Calculated properties

crystal; symmetry; system; functional; remark; result; lab value
Ga3AlB2N6; Cm; -; PBEsol; -; "shortest N–neighbor distance in the first coordination shell 1.543 Å; maximum first-shell bond length around nitrogen 2.049 Å"; -
rutile GeO2; #136; under uniaxial strain of -1% in the [100] direction; LDA; -; average volume per atom 9 Å3/atom; unstrained GeO2 (P42/mnm): volume 9.21 Å³/atom (diffraction)
HfZr2Se6; C2/m; +2.4% uniaxial strain along [100], other dimensions held; HSE06@PBE; -; calculated electronic band gap 1.0 eV; -
BaCaYBiO6; #216; -; PBE; -; formation energy per atom -2.3 eV/atom; -
ordered Sc0.6In0.4N; #166; +0.75% isotropic strain within the (0001) plane; HSE06; -; calculated minimum vertical band gap 3.158 eV; -
Y3GaO6; #146; -; PBEsol; -; formation energy per atom -3.2 eV/atom; -
ZrSSe; -; ultrathin sheet; r2SCAN; -; EA 5.2 eV; -
LaRu3Si2; #191; initial space group P63/m; PW91; doubtful: it includes the strain energy of another functional's geometry; total energy with respect to the P6/mmm structure 1.14 meV atom⁻¹; -
HfP; #194; -; rev-vdW-DF2; -; "density of states within about 0.2 eV of the Fermi energy 0.521 states/eV per atom; Fermi-surface average of vF 4.444 10⁵ m/s"; -
ordered Cd0.8Hg0.2Se; #160; -; PW91; -; formation energy per atom -0.6 eV/atom; -
GaAlNP; #156; +1% isotropic strain within the (0001) plane; PET-OMAD-S+D3(BJ) (machine-learned potential); -; wavenumber of the lowest-lying optical phonon at the Brillouin zone centre (negative if imaginary) 107.5 cm-1; -
MoCrO5S; #6; (001) plane strained biaxially by -1.5%, remaining dimensions unchanged; PBE+D3(BJ); without LO-TO splitting; ω_max(Γ) 1007 cm-1; -
MoCo2B4; #71; -3% isotropic strain within the (010) plane; AM05; -; average volume per atom 8 Å3/atom; unstrained MoCo2B4 (Immm): volume 8.34 Å³/atom (diffraction)
Mg2Hg3SeTe4; R3m; -; HSE03; -; calculated electronic band gap 0.0 eV; -
FePI; #31; -; r2SCAN; -; calculated electronic band gap 0.6 eV; -
Co2NiSi6; #139; (100) plane strained biaxially by +2%, remaining dimensions unchanged; PBE; -; "density of states within about 0.2 eV of the Fermi energy 0.281 states/eV per atom; strain energy 12.08 meV atom⁻¹; average in-plane stress (σxx + σyy)/2 (tensile > 0) 7.078 GPa"; -